## ordered Hf0.5Zr0.5O2, 2D form
PET-MAD-S 1.6 (machine-learned potential) results
remark: without LO-TO splitting
highest Γ-point phonon frequency: 655 cm-1

## Al3PAsSb [P3m1, #156]
DFT-PBEsol results
remark: without LO-TO splitting
highest Γ-point phonon frequency: 425 cm-1

## ordered InSe0.75S0.25 [Pm-3m, #221], ε_[111] = +1.5%, uniaxial
DFT-PBEsol results
remark: without LO-TO splitting
highest Γ-point phonon frequency: 155 cm-1

## 1T-HfSe2 [P-3m1]
PET-OMAD-S+D3(BJ) (machine-learned potential) results
remark: without LO-TO splitting
highest Γ-point phonon frequency: 224 cm-1

## ScGaO3 [Cm, #8]
DFT-r2SCAN results
remark: without LO-TO splitting
highest Γ-point phonon frequency: 757 cm-1

## Li2NbBiO6 [R3, #146]
SevenNet-0 (machine-learned potential) results
remark: without LO-TO splitting
highest Γ-point phonon frequency: 681 cm-1

## GaS, sheet
CHGNet 0.3.0 (machine-learned potential) results
remark: without LO-TO splitting
highest Γ-point phonon frequency: 260 cm-1

## YGaO3 [R32, #155]
DFT-PBE results
remark: without LO-TO splitting
highest Γ-point phonon frequency: 606 cm-1

## lonsdaleite germanium, under uniaxial strain of +1% in the [11-20] direction, other dimensions fixed
PET-MAD-S 1.6 (machine-learned potential) results
remark: without LO-TO splitting
highest Γ-point phonon frequency: 288 cm-1
observed: unstrained Ge (4-layer polytype, P63/mmc): highest zone-centre phonon = 299 cm⁻¹ (powder, Raman)

## AgLi3Se2 [Cmme]
PET-OMat-S (machine-learned potential) results
remark: without LO-TO splitting
highest Γ-point phonon frequency: 573 cm-1

## half-Heusler YNiBi [F-43m, #216]
DFT-PBEsol results
remark: without LO-TO splitting
highest Γ-point phonon frequency: 185 cm-1

## LiBaScTeO6 [F-43m, #216]
SevenNet-l3i5 (machine-learned potential) results
remark: without LO-TO splitting
highest Γ-point phonon frequency: 717 cm-1

## calcite-type scandium borate [R-3c, #167]
DFT-PBEsol results
remark: without LO-TO splitting
highest Γ-point phonon frequency: 1216 cm-1

## MgIrAs2 [R3m, #160]
PET-OMAD-S (machine-learned potential) results
remark: without LO-TO splitting
highest Γ-point phonon frequency: 266 cm-1

## Sr2TaSnO6 [P4/mmm]
MACE-MPA-0 (machine-learned potential) results
remark: without LO-TO splitting
highest Γ-point phonon frequency: 562 cm-1

## AgBiPI [R3m, #160]
PET-OMat-S (machine-learned potential) results
remark: without LO-TO splitting
highest Γ-point phonon frequency: 255 cm-1

## HfMoO5 [C2/m, #12], ε_[100] = -0.8%, uniaxial
DFT-PBEsol results
remark: without LO-TO splitting
highest Γ-point phonon frequency: 953 cm-1

## CdHgZn2Te4 [R3m, #160]
Stillinger-Weber (force field) results
remark: without LO-TO splitting
highest Γ-point phonon frequency: 268 cm-1

## ordered Ge0.375Si0.625 [Cm, #8], ε_[100] = -0.75%, uniaxial
DFT-PBEsol results
remark: without LO-TO splitting
highest Γ-point phonon frequency: 488 cm-1

## Pb2SnTi3O9 [P4/mmm, #123]
MACE-MPA-0 (machine-learned potential) results
remark: without LO-TO splitting
highest Γ-point phonon frequency: 675 cm-1

## SrMgTi2O6 [I4mm, #107]
SevenNet-0 (machine-learned potential) results
remark: without LO-TO splitting
highest Γ-point phonon frequency: 825 cm-1

## AuCu3-type ThSn3, biaxial ε∥ = -1%, (001) plane
PET-MAD-S 1.6 (machine-learned potential) results
remark: without LO-TO splitting
highest Γ-point phonon frequency: 140 cm-1

## FeAuGa2 [P4/mmm, #123]
SevenNet-l3i5 (machine-learned potential) results
remark: without LO-TO splitting
highest Γ-point phonon frequency: 240 cm-1

## AlBN2 [P-4m2, #115], biaxial ε∥ = +1%, (100) plane
DFT-PBE results
remark: without LO-TO splitting
highest Γ-point phonon frequency: 914 cm-1

## In2Al4NP5 [Cm, #8]
PET-OMat-S (machine-learned potential) results
remark: without LO-TO splitting
highest Γ-point phonon frequency: 510 cm-1

## AgBiAsI [R3m]
PBE+D3(BJ) results
remark: without LO-TO splitting
highest Γ-point phonon frequency: 176 cm-1

## rhombohedral bismuth ferrite, P = 10 GPa
DFT-r2SCAN results
remark: without LO-TO splitting
highest Γ-point phonon frequency: 677 cm-1
observed: BiFeO3 (rhombohedral R3c) at ambient pressure: highest zone-centre phonon = 525 cm⁻¹ (bulk sample, E mode, Raman spectroscopy)

## ordered Cd0.5Hg0.5Se [Pmn2_1, #31]
MACE-MPA-0+D3(BJ) (machine-learned potential) results
remark: without LO-TO splitting
highest Γ-point phonon frequency: 176 cm-1

## AuAgZn2 [Fm-3m], +2.4% biaxial strain in the (001) plane, other dimensions held
SevenNet-l3i5 (machine-learned potential) results
remark: without LO-TO splitting
highest Γ-point phonon frequency: 123 cm-1

## InAlPAs [R3m]
DFT-PBEsol results
remark: without LO-TO splitting
highest Γ-point phonon frequency: 414 cm-1

## MgCdCl4, sheet
DFT-PBE results
remark: without LO-TO splitting
highest Γ-point phonon frequency: 315 cm-1

## MgZn2O3 [P3m1], +1.5% biaxial strain in the (0001) plane, other dimensions held
rigid-ion Morse (force field) results
remark: without LO-TO splitting
highest Γ-point phonon frequency: 657 cm-1